Computed values

formula, space group, system, theory, result, measured
1T-zirconium(IV) sulfide, No. 164, on the r2SCAN+rVV10 structure, r2SCAN+rVV10 with independent particles and HSE06's gap, high-frequency dielectric constant ε_∞ 8.09, "electronic permittivity = 9.23 (in the basal plane, infrared reflectivity)"
cadmium silicon diphosphide chalcopyrite, -, -, DFT-HSE06, frequency of the highest optical mode at Γ with LO–TO splitting 515 cm-1, -
monoclinic GeP, C2/m, -, HSEsol, calculated bandgap energy 1.22 eV, band gap = 0.9 eV
KAg2SbS4, No. 121, -, B3LYP, cell length a 6.818 Å; length of lattice vector c 9.680 Å, "a = 6.886, c = 8.438 Å (diffraction)"